Simulation summary

MVS predicts that rhombohedral YGaCO (No. 166) (-3% uniaxial deformation along [1-100]) has a calculated minimum vertical band gap of 1.983 eV.
HSE06 hybrid DFT gives Li2BaAsP (I4mm) a calculated minimum vertical band gap of 1.040 eV.
DFT-LDA gives In3GaSe4 (R3m) (+1.6% uniaxial strain along [11-20], other dimensions held) (remark: doubtful: the gap is so narrow that the bands may be crossed or inverted) a calculated minimum vertical band gap of 0.119 eV.
HSE06 hybrid DFT predicts that Pb2SnBr6 (R-3m) has a calculated minimum vertical band gap of 3.063 eV.
GW (G₀W₀@HSE06) predicts that rhombohedral CsZn2BO3Cl2 (No. 155) (-1.5% (0001) biaxial strain) has a calculated minimum vertical band gap of 7.432 eV.
GW (G₀W₀@r2SCAN) predicts that wurtz-stannite Cu2ZnSiS4 (+2.25% uniaxial deformation along [001]) has a calculated minimum vertical band gap of 2.212 eV. As measured, unstrained Cu2ZnSiS4 (wurtz-stannite, Pmn21) has a smallest direct gap of 3.39 eV (single crystal, E perpendicular to c, extrapolated to 0 K, piezoreflectance).
r2SCAN meta-GGA gives fergusonite LaNbO4 (+1.6% uniaxial deformation along [001]) a calculated minimum vertical band gap of 4.525 eV. Experimentally, unstrained LaNbO4 (monoclinic fergusonite, C2/c) has a band gap of 4.35 eV (powder, UV-vis diffuse reflectance).
r2SCAN meta-GGA gives Ag6N2O6SeS (R3) a calculated minimum vertical band gap of 1.363 eV.